DFT results

crystal, functional, remark, maximum zone-center phonon frequency (no LO-TO splitting) [cm⁻¹], expt.
rocksalt magnesium sulfide, PBE0, without LO-TO splitting, 233, highest zone-centre phonon 240 cm⁻¹ (infrared spectroscopy)